## CsCu2F3 [Cmcm]
WC results
volume: 16.4 Å³ per atom

## Pd4Au3Ag2Sn3 [P-3m1], under biaxial strain of +2.4% in the (11-20) plane, other dimensions fixed
rev-vdW-DF2 results
density of states within about 0.4 eV of the Fermi level: 0.420 states/eV per atom

## 4H-silicon carbide, P63mc starting geometry
SevenNet-l3i5+D3(BJ) (machine-learned potential) results
volume: 10.3 Å³ per atom
observed: SiC (R3m): volume 10.36 Å³/atom (diffraction)

## Ga4AsPSb2 [Pm]
HSE06 hybrid DFT results
computed band gap: 0.43 eV